DFT results

When wurtzite boron monophosphide is calculated with r2SCAN+D3(BJ), the static dielectric constant is 8.8. In experiments on BP (cubic, F-43m), the static permittivity is 11 (298 K).
We ran HSE06 on orthorhombic FeB (iron monoboride) [Cmcm] (remark: doubtful: the run may have ended in a false, metastable or unconverged electronic or spin state) and found that its volume is 8.5 Å³ per atom. Experiment gives FeB (Pnma) a volume of 8.23 Å³/atom (300 K, diffraction).
When tetragonal AuCa₂Cu [P4/mmm] is calculated with rev-vdW-DF2 (remark: without LO-TO splitting), the highest zone-center phonon frequency is 200 cm⁻¹.
When Li2BaTiO4 [I-42m] is calculated with MACE-MPA-0 (machine-learned potential), the shear modulus (Hill average) is 32.44 GPa, the Young's modulus (Hill average) is 84.49 GPa, the elastic constant C11 is 130.9 GPa, the elastic constant C12 is 57.98 GPa, the elastic constant C13 is 45.20 GPa and the elastic constant C33 is 94.45 GPa.
We ran PBEsol on monoclinic FH₄Li₅ [C2/m] and found that its hole mass (harmonic mean over directions) is 0.768 m_e.
When tetragonal Fr₂I₅MoO [I4mm] ([110] axis strained uniaxially by -3%) is calculated with PBEsol+U (remark: not the ground state), the largest spin moment on one atom is 1.047 μB.
We ran HSE06+D3(BJ) on trigonal ordered GaTe₀.₂₅S₀.₇₅ [P3m1] (-1.5% biaxial strain parallel to (0001)) and found that its calculated band gap is 0.63 eV.
We ran r2SCAN+D3(BJ) on orthorhombic BeS₄Zn₃ [Amm2] and found that its mean electronic relative permittivity is 5.311 and its long-wavelength refractive index (mean over directions) is 2.304.
We ran HSE06 on dreyerite (bismuth vanadium tetraoxide) and found that its formation energy is -2.02 eV per atom.
We ran PBEsol on orthorhombic Ir₂Ti [Cmmm] and found that its density is 16.74 g/cm³, its mean distance to the nearest neighbour is 2.664 Å, its lattice constant a is 3.842 Å, its lattice constant b is 11.81 Å, its lattice constant c is 3.781 Å and its mean distance from the Ir site to its 12 nearest neighbours is 2.718 Å.
We ran r2SCAN on cubic HfIrMgZn [F4̄3m] (lattice fixed to that of MgTiIrZn) and found that its electron-phonon coupling constant λ is 0.476 and its electrons' mean free path at 300 K is 4.606 nm.
When orthorhombic Ag₅Pd [Cmmm] is calculated with PBEsol (remark: without LO-TO splitting), the highest zone-center phonon frequency is 187 cm⁻¹.
When rhombohedral CNaO₃ [R3̄c] is calculated with HSE06, the calculated band gap is 0.00 eV.
When SrCdOSe [P63mc] (on the lattice of BaCdOSe) is calculated with PBEsol (remark: without LO-TO splitting), the highest zone-center phonon frequency is 484 cm⁻¹.
When trigonal CuH₆IrK₂ [P3̄m1] is calculated with MACE-MPA-0 (machine-learned potential), the formation energy is -0.33 eV per atom.
When Pb7STe6 [R-3m] is calculated with r2SCAN (remark: doubtful), the mean electron effective mass is 0.21 electron masses.